First-principles data

Compound	Space group	Case	Functional	Remark	Result	experimental value
intermetallic Ti₂ZnRh₅	I4/mmm	-	r²SCAN	-	ρ 10.04 g/cm3; avg. NN distance rNN 2.672 Å; a-axis lattice constant 5.554 Å; lattice parameter c 7.247 Å; average distance from the Zn site to its 12 nearest neighbors 2.707 Å	-
Lu₄CSeS	Imma	-	GGA-PBEsol	-	ρ 9.225 g/cm3; avg. NN distance rNN 2.481 Å; a-axis lattice constant 7.362 Å; unit-cell parameter b 10.64 Å; lattice parameter c 7.561 Å; mean first-shell distance ⟨R⟩ for the Lu site 2.585 Å	-
silver iridium bromide (Ag₂IrBr₆)	R-3	-	r2SCAN+D3(BJ)	-	ρ 6.284 g/cm3; avg. NN distance rNN 2.556 Å; a-axis lattice constant 6.844 Å; lattice parameter c 17.34 Å; mean first-shell distance ⟨R⟩ for the Br site 2.484 Å	-
ZrTa2Fe3	P4/mmm	spins alternating (110) planes	GGA-PBEsol	-	ρ 11.90 g/cm3; avg. NN distance rNN 2.614 Å	-
scandium bismuth selenide (Sc₅Bi₄Se)	Immm	-	r²SCAN	-	ρ 7.319 g/cm3; avg. NN distance rNN 2.923 Å; a-axis lattice constant 4.160 Å; unit-cell parameter b 5.932 Å; lattice parameter c 20.96 Å; average distance from the Bi site to its 6 nearest neighbors 2.979 Å	-
GeF₄	I-43m	-	HSE06+D3	-	ρ 3.011 g/cm3	density 3.148 g/cm³ (solid)
P₂O₃	R3m	-	HSE06+D3	-	ρ 2.129 g/cm3; avg. NN distance rNN 1.631 Å; a-axis lattice constant 4.897 Å; average distance from the P site to its 3 nearest neighbors 1.631 Å	P2O3 (monoclinic, P21/m): density 2.135 g/cm³
lanthanum antimonide (LaSb₂)	P4/nmm	-	GGA-PBEsol	-	ρ 7.239 g/cm3; avg. NN distance rNN 3.202 Å; a-axis lattice constant 4.519 Å; lattice parameter c 8.591 Å; average distance from the La site to its 9 nearest neighbors 3.301 Å	-
NaCl3	R-3m	-	GGA-PBEsol	-	ρ 1.845 g/cm3; avg. NN distance rNN 2.409 Å; a-axis lattice constant 4.359 Å; lattice parameter c 21.23 Å; average distance from the Na site to its 6 nearest neighbors 2.817 Å	-
CS₂	Cmce	-	HSE06+D3	-	ρ 1.429 g/cm3; avg. NN distance rNN 1.542 Å; a-axis lattice constant 6.614 Å; unit-cell parameter b 5.558 Å; mean first-shell distance ⟨R⟩ for the S site 1.542 Å	density 1.554 g/cm³, a = 6.344, b = 5.524, c = 8.997 Å (single crystal, 143 K, single-crystal X-ray diffraction, on the paper's own axes)
C₁₄H₁₀Sb₄	P-1	-	r2SCAN+D3(BJ)	doubtful: the k-mesh, or the interpolation on it, may be too coarse	ρ 3.100 g/cm3; avg. NN distance rNN 1.279 Å; a-axis lattice constant 6.137 Å; unit-cell parameter b 7.725 Å; lattice parameter c 8.030 Å; average distance from the Sb site to its 2 nearest neighbors 2.442 Å	-
Sb₂Te₃	R-3m	-	r2SCAN+D3(BJ)	-	ρ 6.614 g/cm3; avg. NN distance rNN 3.037 Å; a-axis lattice constant 4.300 Å; lattice parameter c 58.93 Å; average distance from the Sb site to its 6 nearest neighbors 3.076 Å	Sb2Te3 (tellurantimony, R-3m): density 6.511 g/cm³ (calculated from cell, X-ray)
intermetallic Pd₃Sn	Fm-3m	-	r²SCAN	-	ρ 11.26 g/cm3; avg. NN distance rNN 2.758 Å; a-axis lattice constant 6.368 Å; average distance from the Pd site to its 8 nearest neighbors 2.758 Å	-
intermetallic CrRu₂ZnCd	Pmmn	-	GGA-PBEsol	-	ρ 9.987 g/cm3; avg. NN distance rNN 2.564 Å; a-axis lattice constant 2.847 Å; unit-cell parameter b 17.82 Å; lattice parameter c 5.660 Å; average distance from the Cd site to its 14 nearest neighbors 2.986 Å	-
magnesium mercury zinc telluride (MgHgZn₂Te₄)	Amm2	-	HSE	-	ρ 5.677 g/cm3; avg. NN distance rNN 2.710 Å; a-axis lattice constant 4.465 Å; unit-cell parameter b 8.902 Å; lattice parameter c 12.75 Å; average distance from the Hg site to its 4 nearest neighbors 2.822 Å	-
cesium sodium gallium bromide (Cs₂NaGaBr₆)	Fm-3m	-	GGA-PBEsol	-	ρ 4.356 g/cm3; avg. NN distance rNN 2.833 Å; a-axis lattice constant 10.85 Å; average distance from the Ga site to its 6 nearest neighbors 2.537 Å	-
Ba2InSnAs	P21/m	-	r²SCAN	-	ρ 5.468 g/cm3; avg. NN distance rNN 3.021 Å; unit-cell parameter b 4.933 Å; angle β between the conventional lattice vectors a and c 93.44 °; mean first-shell distance ⟨R⟩ for the In site 2.719 Å	-
intermetallic LaZr₂Al	Cmcm	-	r²SCAN	-	ρ 5.484 g/cm3; avg. NN distance rNN 3.064 Å; a-axis lattice constant 4.535 Å; unit-cell parameter b 20.80 Å; lattice parameter c 4.472 Å; average distance from the Al site to its 9 nearest neighbors 3.170 Å	-
Ti2Mn3Au	P63/mmc	-	GGA-PBEsol	-	ρ 9.493 g/cm3; avg. NN distance rNN 2.436 Å; a-axis lattice constant 4.692 Å; lattice parameter c 8.395 Å; average distance from the Ti site to its 16 nearest neighbors 2.870 Å	-
MgSc₂SiN₄	I-42m	-	r²SCAN	-	ρ 3.264 g/cm3; avg. NN distance rNN 1.899 Å; a-axis lattice constant 4.743 Å; lattice parameter c 8.969 Å; average distance from the Sc site to its 4 nearest neighbors 2.090 Å	-
intermetallic Co₂NiIn₃	P4/mmm	-	GGA-PBEsol	-	ρ 9.804 g/cm3; avg. NN distance rNN 2.669 Å; a-axis lattice constant 3.100 Å; lattice parameter c 9.181 Å; average distance from the In site to its 8 nearest neighbors 2.673 Å	-
intermetallic AgBi	Cmcm	-	r²SCAN	-	ρ 10.73 g/cm3; avg. NN distance rNN 2.915 Å; a-axis lattice constant 4.144 Å; unit-cell parameter b 10.83 Å; lattice parameter c 4.372 Å; average distance from the Bi site to its 7 nearest neighbors 3.095 Å	-
rubidium lithium zirconium sulfide (Rb₂Li₂ZrS₄)	P1	-	GGA-PBEsol	-	ρ 2.865 g/cm3; avg. NN distance rNN 2.560 Å; a-axis lattice constant 7.314 Å; unit-cell parameter b 8.274 Å; lattice parameter c 8.463 Å	-
intermetallic Sc₂CrIr₉	P4/mmm	-	r²SCAN	-	ρ 17.62 g/cm3; avg. NN distance rNN 2.707 Å; a-axis lattice constant 3.881 Å; lattice parameter c 11.71 Å; average distance from the Ir site to its 12 nearest neighbors 2.750 Å	-
intermetallic Cd₃LaZr₂	P4/mmm	-	r²SCAN	-	ρ 7.767 g/cm3; avg. NN distance rNN 3.117 Å; a-axis lattice constant 3.238 Å; lattice parameter c 13.43 Å; average distance from the Cd site to its 12 nearest neighbors 3.216 Å	-
BeAg2TiTe4	Ama2	-	r²SCAN	-	ρ 5.611 g/cm3; avg. NN distance rNN 2.561 Å; a-axis lattice constant 8.485 Å; unit-cell parameter b 8.814 Å; lattice parameter c 12.39 Å; average distance from the Ti site to its 4 nearest neighbors 2.635 Å	-
thallium rubidium tin oxide (TlRbSn₂O₃)	R-3m	-	HSE	-	ρ 5.924 g/cm3; avg. NN distance rNN 2.335 Å; a-axis lattice constant 6.085 Å; lattice parameter c 15.09 Å; average distance from the Tl site to its 6 nearest neighbors 3.067 Å	-
intermetallic Ir₃Pd₅	C2/c	-	r²SCAN	-	ρ 15.65 g/cm3; avg. NN distance rNN 2.683 Å; a-axis lattice constant 10.56 Å; unit-cell parameter b 9.483 Å; lattice parameter c 5.314 Å; angle β between the conventional lattice vectors a and c 117.9 °	-
zinc aluminum tin oxide (ZnAl₂SnO₆)	R3	-	HSE	-	ρ 5.697 g/cm3; avg. NN distance rNN 1.904 Å; a-axis lattice constant 5.021 Å; lattice parameter c 13.38 Å; average distance from the Al site to its 6 nearest neighbors 1.935 Å	-
manganese ruthenium germanide (MnRuGe)	P6₃/mmc	-	GGA-PBEsol	-	ρ 9.593 g/cm3; avg. NN distance rNN 2.479 Å; a-axis lattice constant 4.235 Å; lattice parameter c 5.097 Å; average distance from the Ru site to its 11 nearest neighbors 2.634 Å	-
TlIF₆	R-3m	-	r²SCAN	-	ρ 5.107 g/cm3; avg. NN distance rNN 2.138 Å; a-axis lattice constant 5.643 Å; lattice parameter c 15.75 Å; average distance from the Tl site to its 12 nearest neighbors 3.174 Å	-
intermetallic HfAuNi₄	F-43m	-	GGA-PBEsol	-	ρ 13.37 g/cm3; avg. NN distance rNN 2.507 Å; a-axis lattice constant 6.718 Å; average distance from the Au site to its 16 nearest neighbors 2.816 Å	-